Formula & Symmetry & Case & Method & Remark & Result & measured \\
\hline
barium yttrium silver selenide (BaYAgSe$_3$) & No. 63 & -2% biaxial strain in the (001) plane & HSE & - & theoretical band gap E$_g$ 2.07 eV & - \\
MgZnBiSbN$_4$ & No. 7 & +2% biaxial strain in the (001) plane & r²SCAN & - & maximum first-shell bond length around antimony 2.022 angstrom; out-of-plane strain normal to (001) -2.934 % & - \\
Ca$_5$B$_3$O$_9$F & No. 8 & +6.75% shear strain between [100] and [010] & GGA-PBEsol & - & median optical transition energy E$_{med}$ 10.14 eV; strain energy 7.382 meV per atom; tangential stress 2.814 GPa & - \\
SnPd2SbBi2 & Cm & - & GGA-PBEsol & - & ΔE$_f$ -0.30 eV per atom & - \\
intermetallic TaCd & No. 67 & - & LDA & - & minimum optical phonon frequency ω$_{min}$ at the Γ point (imaginary modes negative) 35.36 1/cm & - \\
beryllium cobalt silicide (BeCo$_2$Si) & No. 123 & - & GGA-PBEsol & - & ΔE$_f$ -0.59 eV per atom & - \\
vanadium nitride (V$_4$N) & No. 221 & - & r²SCAN & - & theoretical band gap E$_g$ 0.00 eV & - \\
Sr$_6$SiGeO$_2$ & No. 123 & - & HSE & - & V/N 25.6 Å³ per atom & - \\
intermetallic Ta$_3$Cr$_2$ & No. 139 & +3.6% biaxial strain in the (001) plane & GGA-PBEsol & - & density of states N(E) averaged over approximately E$_F$ ± 0.2 eV 1.071 states/eV per atom; strain energy 41.31 meV per atom; average in-plane stress (tensile positive) 11.81 GPa & - \\
ordered Zr$_{0.5}$Ti$_{0.5}$N & No. 12 & - & r²SCAN & - & V/N 10.8 Å³ per atom & - \\
intermetallic Y$_5$HfZn$_6$ & No. 71 & - & HSE & doubtful: it includes the strain energy of another functional's geometry & ΔE$_f$ -0.33 eV per atom & - \\
yttrium oxide (YO$_3$) & No. 63 & on the lattice of LaO3 & SG4 & - & theoretical band gap E$_g$ 0.00 eV & - \\
thallium uranium fluoride (TlUF$_6$) & No. 148 & - & HSE & - & V/N 19.5 Å³ per atom & - \\
InAg6Al & P4/mmm & - & SevenNet-l3i5 (machine-learned potential) & - & V/N 18.2 Å³ per atom & - \\
K$_3$SF & No. 221 & - & GGA-PBEsol & - & theoretical lowest direct band-gap energy E$_{dir}$ 2.438 eV & - \\
intermetallic AgPd$_3$Au$_2$Sn$_8$ & No. 6 & - & GGA-PBEsol & - & density of states N(E) averaged over approximately E$_F$ ± 0.4 eV 0.364 states/eV per atom & - \\
CrMn2Al5 & I4/mmm & - & v2-sregTM & - & density of states N(E) averaged over approximately E$_F$ ± 0.2 eV 0.498 states/eV per atom; spin polarisation in the vicinity of the Fermi level -4.27 %; largest local magnetic moment (spin contribution) 2.168 μB & - \\
lead tin zinc selenide (Pb$_5$SnZnSe$_7$) & No. 160 & - & MACE-MPA-0 (machine-learned potential) & without LO-TO splitting & maximum zone-center phonon frequency (no LO-TO splitting) 172 1/cm & - \\
C$_{16}$H$_{11}$IS & No. 1 & - & r2SCAN-L & doubtful: it includes the strain energy of another functional's geometry & ΔE$_f$ -0.04 eV per atom & - \\
Sb2SeS2 & - & sheet, +1.5% biaxial strain in its plane & GGA-PBEsol & - & electron affinity χ 4.47 eV & - \\
niobia & No. 12 & +1.12% shear strain between [100] and [010] & rSCAN & - & harmonic average of the effective mass of holes over crystal directions 1.224 mₑ & - \\
thallium lithium bismuth chloride (TlLi$_2$BiCl$_6$) & No. 148 & at 1 GPa & GLLB-SC & - & harmonic average of the effective mass of holes over crystal directions 0.823 mₑ & - \\
C$_2$HgN$_2$ & No. 122 & +4.5% shear strain between [110] and [001] & optB88-vdW & - & theoretical band gap E$_g$ 4.83 eV & - \\
cubic Ba$_2$BiTaO$_6$ & No. 225 & at 10 GPa & rev-vdW-DF2 & - & theoretical lowest direct band-gap energy E$_{dir}$ 2.531 eV & Ba2BiTaO6 (R-3): band gap = 3.2 eV (film, 40 nm, optical absorption) \\